Computed values

r²SCAN run on Ag3Pd3Sn2 in Pmm2 finished: a-axis length = 4.701 angstrom, lattice constant b = 5.862 angstrom, lattice parameter c = 5.011 angstrom, crystal density = 10.58 g/cm^3, average nearest-neighbor distance = 2.826 angstrom, d_min(Ag–first shell) = 2.805 angstrom
PBEsol run on HfN3TiZr in P3m1 finished: a-axis length = 3.140 angstrom, lattice parameter c = 7.638 angstrom, crystal density = 9.159 g/cm^3, average nearest-neighbor distance = 2.194 angstrom
PBE run on MnP-type platinum silicide, +3% biaxial strain in the (001) plane finished: a-axis length = 5.827 angstrom, lattice constant b = 3.744 angstrom, lattice parameter c = 5.821 angstrom, crystal density = 11.67 g/cm^3, average nearest-neighbor distance = 2.441 angstrom, d_min(Si–first shell) = 2.441 angstrom; vs experiment: PtSi (oP8, Pnma): a = 5.93 Å (on the paper's own axes); unstrained PtSi (orthorhombic, Pnma): density = 12.4 g/cm³ (298 K)
PBEsol run on Rb2MnF6 in Fm-3m, -1.6% biaxial strain in the (111) plane finished: a-axis length = 8.412 angstrom, crystal density = 3.794 g/cm^3, average nearest-neighbor distance = 2.074 angstrom, d_min(Mn–first shell) = 1.820 angstrom, maximum first-shell bond length around manganese = 1.820 angstrom, out-of-plane strain normal to (111) = 1.354 %; vs experiment: unstrained Rb2MnF6 (Fm-3m): a = 8.528 Å (powder, experimental value quoted from Hoppe and Hofmann); unstrained Rb2MnF6 (cubic, K2PtCl6 type, Fm-3m): density = 3.73 g/cm³ (X-ray density)